Compound	Symmetry	System	Method	Remark	Result	measured
LiTiRhPb	F$\bar{4}$3m, cubic	uniaxial strain ∥ [001]: +1%	DD-RSH-CAM	-	calculated smallest direct gap 1.810 eV	-
Zr$_{3}$Ti$_{3}$Al$_{2}$Si	P$\bar{6}$2m, hexagonal	fixed Zr$_{3}$Ti$_{3}$Sn$_{2}$Si cell	PBEsol+DMFT	-	calculated band gap 0.00 eV	-
DyPtBi	F-43m	-	r²SCAN	-	magnetic moment 1.63 μB per atom	-
Sc2AsPO6	R3m	-	GGA-PBEsol	doubtful	electron effective mass 2.55 electron masses	-
ScRh$_{2}$Pt	P4/mmm, tetragonal	-	r2SCAN+rVV10	-	formation energy -0.83 eV per atom	-
2H-TaS2	P63/mmc	-	r2SCAN+D3(BJ)	-	volume 19.3 Å³ per atom	volume 19.18 Å³/atom (diffraction)
Zn$_{2}$Hg$_{2}$SeTe$_{3}$	P3m1, trigonal	biaxially strained by -2.4% in the (10$\bar{1}$0) plane	GGA-PBEsol	-	calculated band gap 0.00 eV	-
MgPd$_{2}$Ag	P4/mmm, tetragonal	fixed MgPd$_{2}$Zn cell	r²SCAN	-	mean distance to the nearest neighbour 2.655 Å; mean distance from the Ag site to its 12 nearest neighbours 2.827 Å	-
Ba$_{2}$IrO$_{4}$	I4/mmm, tetragonal	biaxially strained by +1% in the (110) plane	GGA-PBEsol	-	density of states within about 0.2 eV of the Fermi level 0.519 states/eV per atom; energy relative to the unstrained cell 1.962 meV/atom; mean in-plane stress, positive in tension 2.034 GPa	-
InVO2	R-3m	-	PET-OMat-S (machine-learned potential)	-	lowest optical phonon at the zone centre (negative if imaginary) 41.07 cm⁻¹	-
L10 MnAl	-	biaxially strained by -2.4% in the (110) plane	GGA-PBEsol	-	volume 12.4 Å³ per atom	-
Au$_{2}$SbAsS$_{4}$	P1, triclinic	-	GGA-PBEsol	doubtful	static dielectric constant 20.5	-
ScCu$_{2}$GaO$_{4}$	P$\bar{3}$m1, trigonal	biaxially strained by +2.25% in the (0001) plane	r²SCAN	-	volume 12.3 Å³ per atom	-
Fr$_{2}$BaSrF$_{6}$	Fm$\bar{3}$m, cubic	(111) biaxial strain, ε$_{∥}$ = +2%, ε$_{⊥}$ = 0	r2SCAN+D3(BJ)	-	calculated smallest direct gap 6.244 eV	-
CsNbS$_{3}$	Amm2, orthorhombic	-	r²SCAN	doubtful: it relaxed to a cell whose proportions differ from the given one's by over 8%	hole mass (harmonic mean over directions) 1.086 m_e; shear modulus (Hill average) 8.65 GPa; Young's modulus (Hill average) 22.64 GPa; Poisson's ratio (Hill average) 0.309; longitudinal speed of sound in a polycrystal 2.977 km/s	-
ZnO	P42/mnm	+0.8% uniaxial strain along [001]	B1WC	-	calculated smallest direct gap 2.209 eV	unstrained ZnO (wurtzite, P63mc): band gap 3.37 eV
wurtzite BeS	-	-	HSE06+BSE	-	binding energy of the lowest direct exciton 0.412 eV; refractive index at 589 nm with excitons 2.487	-
MoSi	P4/nmm, tetragonal	-	GGA-PBEsol	without LO-TO splitting	highest zone-center phonon 380 cm⁻¹	-
Ruddlesden-Popper Ba$_{2}$SnO$_{4}$	I4/mmm, tetragonal	uniaxial strain ∥ [001]: -0.5%	GW (G₀W₀@HSE06)	-	calculated smallest direct gap 5.502 eV	-
PtCdAg$_{2}$	P4mm, tetragonal	-	MACE-MPA-0 (machine-learned potential)	-	volume 17.9 Å³ per atom	-
Hg2Zn3CdSe6	P1	-	r²SCAN	-	electron effective mass 0.07 electron masses	-
Nb$_{2}$CrFe	Fm$\bar{3}$m, cubic	-	MACE-MPA-0 (machine-learned potential)	without LO-TO splitting	highest zone-center phonon 250 cm⁻¹	-
LiRuF6	P312	+2.4% biaxial strain in the (0001) plane	r²SCAN	-	largest spin moment on one atom 1.834 μB; energy relative to the unstrained cell 2.638 meV/atom; mean in-plane stress, positive in tension 1.430 GPa	-
Ag3Si	Cmmm	-	BEEF-vdW	-	volume 17.8 Å³ per atom	-
BaMgO$_{2}$	P4/nmm, tetragonal	-	vdW-DF3-opt2	doubtful	hole mass (harmonic mean over directions) 1.534 m_e	-
KTlSeS	Ima2, orthorhombic	-	HSE	-	calculated band gap 2.11 eV	-
CoPt$_{2}$Sn	P4/mmm, tetragonal	fixed RhPt$_{2}$Sn cell	PET-OMat-S (machine-learned potential)	-	lowest optical phonon at the zone centre (negative if imaginary) 42.93 cm⁻¹	-
Sr$_{2}$AuO$_{2}$Br	R$\bar{3}$m, rhombohedral	-	RPA@r2SCAN	-	formation energy -2.25 eV per atom	-
NaLiRaSnSe4	I-4	+2.4% uniaxial strain along [001]	HSE	-	calculated smallest direct gap 2.988 eV	-
HfNb$_{2}$WO$_{10}$	P4mm, tetragonal	-	GGA-PBEsol	-	mean electronic relative permittivity 4.840; long-wavelength refractive index (mean over directions) 2.200	-
Pb$_{2}$Hg$_{2}$Se$_{3}$Te	R3m, rhombohedral	-	SOGGA	-	volume 34.3 Å³ per atom	-
rhombohedral BaTiO3	R3m	-	GGA-PBEsol	-	volume 12.7 Å³ per atom	volume 12.83 Å³/atom (diffraction)